Computed values

DD-r2SCANH predicts that C6N6O3 (space group P6_3/m, No. 176) (under 4 GPa pressure) has a theoretical E_gap of 4.18 eV.

v2-sregTM gives Pt2Ni2AgIrAl6 (space group I4mm) a theoretical E_gap of 0.00 eV.

HSE06 predicts that CoPtNi (space group Imm2, No. 44) has a theoretical E_gap of 0.00 eV.

r2SCAN+SOC predicts that Al4NSb3 (space group I-42m, No. 121) (uniaxial [110] strain of +3%) has a theoretical E_gap of 0.21 eV.

HSE06 predicts that Na2SrPbCl6 (space group R3, No. 146) (applied [11-20]–[1-100] shear of +3.38%) has a theoretical E_gap of 5.37 eV.

PBEsol predicts that BaSr2Y (space group P4/mmm, No. 123) has a theoretical E_gap of 0.00 eV.

PBEsol0 gives LiO (lithium peroxide) (space group P-62m, No. 189) (uniaxial [1-100] strain of +2%) a theoretical E_gap of 4.78 eV. Measurements on unstrained LiO (P63/mmc) find an optical gap of 3.0 eV (powder, 295 K, UV/Vis diffuse reflectance).

HSE06 predicts that InHCl2 (space group R-3m, No. 166) has a theoretical E_gap of 3.70 eV.

GW (G0W0 from r2SCAN) gives Mg3Sn2Te5 (space group C2/m, No. 12) a theoretical E_gap of 0.59 eV.

vdW-DF3-opt2 gives CaPbTe2 (space group P4/mmm, No. 123) a theoretical E_gap of 1.02 eV.

PBEsol+DMFT predicts that MnPd2Pt (space group P4/mmm, No. 123) has a theoretical E_gap of 0.00 eV.

vdW-DF-cx gives RbRhS2 (space group P-3m1, No. 164) a theoretical E_gap of 1.06 eV.

HSE06 gives LiNbRhIn (space group F-43m) a theoretical E_gap of 1.11 eV.

M06-2X predicts that Sr2TiGeO6 (space group Fm-3m, No. 225) has a theoretical E_gap of 8.05 eV.

HSE12s predicts that Ca2Ag2Al (space group Immm, No. 71) has a theoretical E_gap of 0.00 eV.

HSEsol gives Co3NiFe4 (space group Im-3m) a theoretical E_gap of 0.00 eV.

LDA (VWN) gives CuAgB2S4 (space group I-4, No. 82) a theoretical E_gap of 1.79 eV.

DD-r2SCANH gives ScGaAl2N4 (space group P2/m, No. 10) a theoretical E_gap of 3.19 eV.

r2SCAN+SOC predicts that InBN2 (space group P-4m2, No. 115) (under 3 GPa pressure) has a theoretical E_gap of 1.17 eV.

r²SCAN gives ZrGa2-type TiAl2 (applied [100]–[001] shear of +6.75%) a theoretical E_gap of 0.00 eV.

PBEsol0 predicts that Mg2CdO3 (space group I4/mmm, No. 139) has a theoretical E_gap of 3.45 eV.

HSE06 gives LiSrCuF6 (space group P312) (+0.75% uniaxial strain along [1-100]) a theoretical E_gap of 4.18 eV.

SCAN0 predicts that Na2SnF6 (space group P-31m) (on the lattice of Na2TiF6) has a theoretical E_gap of 9.17 eV.

HSE06 gives AgBiOSe (space group P4/nmm, No. 129) a theoretical E_gap of 1.07 eV. In the lab, AgBiOSe (P4/nmm) shows a band gap of 0.95 eV (powder, diffuse reflectance).

r²SCAN gives InAlPSb (space group R3m) (+1.2% uniaxial strain along [1-100]) a theoretical E_gap of 0.00 eV.

PBEsol+SOC predicts that Zr2As (space group I4/mmm, No. 139) ([001] axis strained by +2%, remaining dimensions unchanged) has a theoretical E_gap of 0.00 eV.

SCAN+rVV10 gives Ir4Ru (space group I4/m, No. 87) a theoretical E_gap of 0.00 eV.

PBEsol gives In5AlN6 (space group Cmmm) a theoretical E_gap of 0.32 eV.

r²SCAN gives ordered ZnS0.5Te0.5 (space group P3m1, No. 156) (uniaxial [11-20] strain of +2%) a theoretical E_gap of 0.82 eV. As measured, unstrained ZnS0.5Te0.5 (alloy) has a band gap of 2.36 eV.

GAM predicts that WAlO4 (space group C2/m) has a theoretical E_gap of 1.18 eV.

PBEsol predicts that Ta3Nb4 (space group I4/mmm) has a theoretical E_gap of 0.00 eV.

DD-RSH-CAM gives Mg2CdZnTe4 (space group Cm, No. 8) (uniaxial [010] strain of +1.5%) a theoretical E_gap of 2.69 eV.